Compound, Symmetry, System, Theory, Remark, Result, experiment
LiCoPbO4, "Imma, orthorhombic", -, PBE+U, -, magnetization M 0.00 μ_B/atom, -
zinc-blende TiC, F-43m, -, SevenNet-0 (machine-learned potential), -, longitudinal sound velocity vl (polycrystalline) 6.934 km s⁻¹; transverse wave speed cT in a polycrystalline solid 1.672 km s⁻¹; Debye temperature from elastic constants 239.5 K, "TiC (Fm-3m): longitudinal speed of sound 10.03 km/s (298 K), transverse speed of sound 6.1 km/s (ceramic, 96% dense, pulse-echo ultrasonic), Debye temperature 929 K (300 K)"
In2AlAsSb2, Imm2, at 4.5 GPa, PBE, -, computed bandgap energy 0.26 eV, -
Sr2MnS4, I4/mmm, -, PET-OMat-S (machine-learned potential), -, bulk modulus B0 54 GPa, -
NbAl, "Cmme, orthorhombic", -, r²SCAN, -, volume 16.9 Å³/atom, -
ordered Ba0.75Sr0.25Si2, "R32, rhombohedral", -, PW91, -, computed bandgap energy 0.00 eV, -
Ga6PAs2Sb3, "Pm, monoclinic", -, PBE, doubtful: it includes the strain energy of another functional's geometry, E_form -0.21 eV atom⁻¹, -
BST 50/50, "P4/mmm, tetragonal", under uniaxial strain of +1.2% in the [100] direction, HSE06, -, computed bandgap energy 3.18 eV, "Ba0.5Sr0.5TiO3 (alloy, Pm-3m): optical gap 3.05 eV (film, spin-coated at 5500 rpm on Si(100), annealed 850 C, reflectance Tauc plot)"
HCrO2, "Pm, monoclinic", -, PBEsol, -, volume 8.3 Å³/atom, HCrO2 (Pmn21): volume 7.82 Å³/atom (diffraction)
B1 indium mononitride, -, -, LDA, -, volume 12.3 Å³/atom, InN (P63mc): volume 15.39 Å³/atom (diffraction)
wolfram, "Im-3m, cubic", -, PBE, -, elastic stiffness coefficient c44 142.9 GPa; Voigt-Reuss-Hill Poisson ratio ν_VRH 0.292; longitudinal sound velocity vl (polycrystalline) 5.155 km s⁻¹; transverse wave speed cT in a polycrystalline solid 2.795 km s⁻¹; Debye temperature from elastic constants 367.3 K, "C44 151 GPa (bcc, single crystal, 298 K), Poisson's ratio 0.28 (bcc), longitudinal speed of sound 5.2 km/s (298 K), transverse speed of sound 2910 m/s, or 2.91 km/s, Debye temperature 400 K (bcc)"
BeCu4O6, "R-3m, rhombohedral", -, PBEsol, doubtful, magnetization M 0.06 μ_B/atom, -
GaAlNSb, Pmm2, -, PET-OMat-S (machine-learned potential), -, volume 19.0 Å³/atom, -
Co4Cu, "Cm, monoclinic", -, SevenNet-0 (machine-learned potential), -, frequency of the lowest Γ-point optical mode (negative values denote imaginary frequencies) 68.19 1/cm, -
cubic gallium monoarsenide, -, "+3% biaxial strain parallel to (001), zero out-of-plane strain", bond-order (force field), -, total energy per atom referenced to zero strain 20.70 meV per atom; mean in-plane normal stress in the tension-positive convention 4.590 GPa, -
platinum(IV) selenide, -, "2D slab, under an in-plane biaxial strain of -1.5%", GFN1-xTB (tight binding), -, total energy per atom referenced to zero strain 3.860 meV per atom; average in-plane stress (tensile positive) -1.061 N/m, -
Pd4PtGe, "P-6m2, hexagonal", -, PBEsol, -, density of states N(E) averaged over approximately EF ± 0.2 eV 0.810 states/eV per atom, -
S3O4, Pmmm, -, HSE06, -, computed bandgap energy 0.00 eV, -
Sc3SbSe3Te3, "Pm, monoclinic", -, PBE+rVV10L, -, computed bandgap energy 0.69 eV, -
disilver carbonate, "C2/m, monoclinic", lattice fixed to that of Na2CO3, RPBE, -, computed minimum direct energy gap 0.878 eV, -
ordered Hf0.5Zr0.5O2, "Pc, monoclinic", +3% (001) biaxial strain, PBE, -, reciprocal of the direction-averaged inverse hole effective mass 2.362 m_0; total energy per atom referenced to zero strain 23.53 meV per atom; mean in-plane normal stress in the tension-positive convention 10.43 GPa, -
cubic lead(II) titanate, "Pm-3m, cubic", relaxed from Pmmm, SevenNet-0 (machine-learned potential), -, E_form -2.32 eV atom⁻¹, "PbTiO3 (distorted CaTiO3 type, P4mm): formation enthalpy -286.5 kcal/mol (298 K)"
cadmium monosulfide, "F-43m, cubic", lattice fixed to that of CdSe, PBEsol, -, bulk modulus B0 32 GPa, unstrained CdS (P63mc): bulk modulus 61.5 GPa
GeS2, P42/nmc, -4.5% biaxial strain in the (001) plane, GW (G0W0 from PBE), -, computed bandgap energy 2.54 eV, unstrained GeS2 (amorphous): optical gap 3.15 eV